First-principles data

compound, space group, system, theory, remark, ω_max(Γ) [cm^-1], experimental value
monoclinic TaNO, C2/m, ε_biax = -2.4% in the (100) plane, r²SCAN, without LO-TO splitting, 977, "unstrained TaNO (P21/c): highest zone-centre phonon = 835 cm⁻¹ (powder, Raman at ambient conditions)"
tetragonal MoCo, P4/mmm, -, PBEsol, without LO-TO splitting, 237, -
monoclinic GaAl4BP6, Cm, -, PBEsol, without LO-TO splitting, 662, -
cubic TiS2, Fd-3m, +2.25% shear strain between [110] and [001], PET-OMat-S (machine-learned potential), without LO-TO splitting, 359, -
trigonal VTe2, P-3m1, applied [1-100]–[0001] shear of +2.4%, r²SCAN+D3(BJ), "doubtful: the cells may be in different spin or electronic states, so their differences needn't come from the stated change; without LO-TO splitting", 265, -
orthorhombic CaIr2C2, Fddd, -, MACE-MPA-0 (machine-learned potential), without LO-TO splitting, 630, -
orthorhombic SnPbGe2, Pmc21, ε_biax = +0.8% in the (001) plane, PET-OMAD-S (machine-learned potential), without LO-TO splitting, 210, -
orthorhombic Hg4CdSe2Te3, Imm2, -, r²SCAN, without LO-TO splitting, 169, -
orthorhombic Zr3SeS, Cmcm, -, PBEsol, without LO-TO splitting, 293, -
trigonal InGa3Te3S, P3m1, "biaxially strained by +2% in the (0001) plane, cell otherwise fixed", r²SCAN+D3(BJ), without LO-TO splitting, 284, -
rhombohedral YIr2Zn, R3m, -, PET-OMat-S (machine-learned potential), without LO-TO splitting, 216, -
orthorhombic P2Se5, Fdd2, at the lattice parameters of As2Se5, PBEsol, without LO-TO splitting, 400, -
trigonal Ge4SnC3, P3m1, -, LDA, without LO-TO splitting, 861, -
cubic InNiSb, F-43m, -, PET-OMAD-S (machine-learned potential), without LO-TO splitting, 159, -
AlB4P3As2, R3m, at 1.5 GPa, r²SCAN, without LO-TO splitting, 777, -
tetragonal BaPdAlSi2, I-4m2, -, SevenNet-0 (machine-learned potential), without LO-TO splitting, 259, -
Ge5SSe2Te2, R3m, -, PBEsol, without LO-TO splitting, 226, -
triclinic BaCaGe4S10, P1, -, PBEsol, without LO-TO splitting, 406, -
rhombohedral HgZn4Te5, R3m, "+3% [1-100] uniaxial strain, lateral dimensions fixed", MACE-MPA-0 (machine-learned potential), without LO-TO splitting, 173, -
orthorhombic Pb2Sn2SSe3, Pmm2, -0.75% uniaxial strain parallel to [010], PBEsol, without LO-TO splitting, 178, -
monoclinic MgCdHgTe3, Cm, -, r²SCAN, without LO-TO splitting, 247, -
Ga3AlSb4, Amm2, +1.2% uniaxial strain along [001], PET-OMAD-S (machine-learned potential), without LO-TO splitting, 316, -
Sn4GeSi3, Pmm2, -, PET-OMat-S (machine-learned potential), without LO-TO splitting, 377, -
orthorhombic Cs3TaO2S2, Imm2, under an applied pressure of 0.5 GPa, r²SCAN, without LO-TO splitting, 854, -
HgSc4Sb4S, R3m, -, PBEsol, without LO-TO splitting, 374, -
AuSeH, P-1, -, r²SCAN+rVV10, without LO-TO splitting, 4276, -
tetragonal Sn2PbSi5, P-42m, -, HSE06, without LO-TO splitting, 435, -
In4NAs3, Amm2, "-2.25% biaxial strain in the (001) plane, other dimensions held", PBEsol, without LO-TO splitting, 459, -
orthorhombic WAlO4, Cmmm, -, r²SCAN, without LO-TO splitting, 890, -
orthorhombic Cs2HgI, Cmcm, at the lattice parameters of Cs2HgBr, PBEsol, without LO-TO splitting, 84, -
ThCr2Si2-type LaNi2As2, -, ε_biax = -0.75% in the (001) plane, PBEsol, without LO-TO splitting, 251, -
rhombohedral InAlSb2, R3m, -, HSE06, without LO-TO splitting, 322, -